Calculated properties

* hexagonal Laves phase Os₂Ce, (10-11) slab: r²SCAN work function φ 3.16 eV
* Os₃Ru₂V [P-62m]: r²SCAN cell volume per atom 13.7 A^3/atom
* Al₂CoFe [Fm-3m], without spin polarization: r²SCAN calculated E_gap 0.00 eV
* ReW₇Lu₁₅PbO₄₈ [P1]: r2SCANh calculated E_gap 2.59 eV
* In₃Se₃S [P-3m1]: HSE calculated E_gap 0.62 eV
* Au₂FeMn₂ [I4/mmm], (001) slab: RPBE (remark: relaxed again to a c axis 13% longer than its try's) O adsorption energy (RPBE) 2.10 eV
* AlKTe₂ [C2/c]: r2SCAN+rVV10 total magnetic moment per atom 0.00 μB per atom
* InCuIrCoHf₃Sb₂ [P3m1]: r²SCAN E_f -0.64 eV per atom
* Sc₄Pb₃O₁₂ [R3]: r²SCAN total magnetic moment per atom 0.00 μB per atom
* Al₃AuCu₂O₆ [P-3m1]: r²SCAN cell volume per atom 10.3 A^3/atom
* beta-Y2Si2O7 [C2/m]: HSE n-type Fermi surface complexity factor Nv*K* from HSE06 1, effective mass m* of electrons along the axis of smallest mass from the HSE06 hybrid functional 0.51 m_0, me* (HSE06, heaviest direction) 0.58 m_0, HSE06 minimum direct CB1–CB2 splitting near the CBM 0.97 eV, assured electron Fermi-surface complexity factor Nv*K* at the HSE06 level 1, assured m*_DOS,e (HSE06) 0.54 m_0
* Zn₃Hg₃Se₄S₂ [Fdd2], (010) slab: r2SCAN+rVV10 ionization potential 5.82 eV
* Al₂Os₂FeSc [P-3m1], (01-11) slab: r²SCAN work function φ 3.93 eV
* NaSr5GdMg5O12 [P21/m]: r²SCAN shear elastic modulus 65 GPa, E 163 GPa
* RbB₅C₇N₄ [P3m1]: r²SCAN ρ_calc 2.39 g/cc, formation energy with respect to competing phases 37 meV/atom, atomisation energy per atom 6.80 eV per atom
* VHfO₃ [R-3]: r2SCAN+U total magnetic moment per atom 0.00 μB per atom
* WTiO₄ [I4₁md]: r²SCAN total magnetic moment per atom 0.00 μB per atom
* RbAg2AsS4 [I-42m]: r²SCAN cell volume per atom 24.4 A^3/atom
* Co3B [Pnma]: r²SCAN maximum atomic magnetic moment μ_max 1.52 μ_B, μ0M 1.34 T, absolute spin polarisation at the Fermi level 62 % [lab value: ordered moment = 1.116 μB (for Co, saturation magnetization), saturation moment per atom = 0.84 μB (Fe3C type, bulk magnetic measurements)]
* BiSn₂Ir₃VTaZr [Cm]: r²SCAN K0 169 GPa
* Pa₃Y₂TlO₁₂ [P-3m1]: r²SCAN cell volume per atom 13.1 A^3/atom
* NiCoO2 [R-3m]: r²SCAN maximum atomic magnetic moment μ_max 2.50 μ_B, μ0M 0.32 T, min(E_non-FM) − EFM -135 meV per magnetic atom
* PdY₈Sr₃F₃₂ [Cm]: r²SCAN ρ_calc 4.66 g/cc, formation energy with respect to competing phases 55 meV/atom, atomisation energy per atom 5.79 eV per atom
* AcLaN₂ [Pna2₁], (010) slab, atoms: as cut: r2SCAN+rVV10 ionisation potential from a semi-local functional 2.65 eV, semi-local DFT electron affinity (EA) 1.87 eV
* Zr₅Cs₄O₁₂ [P6₃/mmc]: r2SCAN+rVV10 total magnetic moment per atom 0.00 μB per atom
* Sr₆CdZrB₆O₁₈ [R-3]: r²SCAN shear elastic modulus 41 GPa, E 105 GPa
* Cu₃Mg [R-3m], (01-15) slab: r²SCAN γ_surf 1.39 J m⁻²
* ReSi2 [I4/mmm], no spin: r²SCAN ρ_calc 10.28 g/cc, atomisation energy per atom 5.78 eV per atom, density of states at the Fermi energy 0.398 per eV per atom [lab value: ReSi2 (MoSi2 type (C11b), I4/mmm): density = 10.7 g/cm³ (X-ray density)]
* Re₂V₄Ti₄O₂₅ [P-1]: r2SCAN+rVV10 K0 23 GPa
* Ba₃AgP₈F₄₈ [Fmm2]: r²SCAN E_f -2.96 eV per atom
* Zr6SiBr12 [R-3], (4-3-11) surface: r2SCAN+rVV10 (remark: perhaps lowered by a distortion) γ_surf 0.33 J m⁻²
* SrIr3O6 [C2/m]: HSE cell volume per atom 14.1 A^3/atom